Na2SO3 in P-3 by r2SCAN+D4 -> lattice parameter a 5.433 angstrom, cell length c 6.011 angstrom; vs observed: a = 5.45, c = 6.14 Å (G3_2)
HfB2O5 in P2_1/c by optB86b-vdW -> B0 231 GPa; vs observed: bulk modulus 223 GPa (single crystal, synchrotron single-crystal X-ray diffraction in a diamond anvil cell)
kagome Sn2Fe3 by revPBE+D3 -> lattice parameter a 5.255 angstrom, cell length c 19.349 angstrom; vs observed: a = 5.344, c = 19.845 Å (rhombohedral)
type-I clathrate K4Si23 by PBE+D3 -> lattice parameter a 10.232 angstrom; vs observed: a = 10.3 Å (single crystal)
clausthalite (PbSe) by rev-vdW-DF2 -> formation energy from the elements -0.6 eV/atom; vs observed: formation enthalpy -102.9 kJ/mol (298 K)
SnF4 in I4/mmm by r2SCAN+rVV10 -> energy of cohesion 4.08 eV/atom; vs observed: cohesive energy 3.69 eV per atom (heats of formation)
olivine-type MgLiPO4 by r2SCAN0 -> lattice parameter a 10.060 angstrom, unit-cell edge length b 5.855 angstrom, cell length c 4.650 angstrom; vs observed: a = 10.147, b = 5.909, c = 4.692 Å (diffraction, on the paper's own axes)
monoclinic GaTe by revPBE (remark: it relaxed far from the starting structure; the highest polar mode's) -> transverse optical phonon frequency at the Γ point 256 cm^-1